First-principles data

O4 Sb1 V1 (#14) by PBEsol (remark: not the ground state) => bulk modulus K 202 GPa
Nb2 Pt1 S4 Se2 (#12), neutral missing S atom (VS) (next to 3 Nb), 27-atom cell, from the pure elements by r2SCAN (remark: doubtful: it includes the strain energy of another functional's geometry) => formation energy E_f 1.88 eV
Hf3Zr2CN4 (I4/mmm), Ta substituting for Zr, 1 in 10 by r2SCAN => substitutional energy 1.66 eV
HoNi2B2C (holmium nickel borocarbide) (#139) by r2SCAN => total magnetic moment per atom 0.63 μB/atom [measured: saturation moment per atom 1.667 μB (single crystal, in a saturating field, 2 K, SQUID magnetisation)]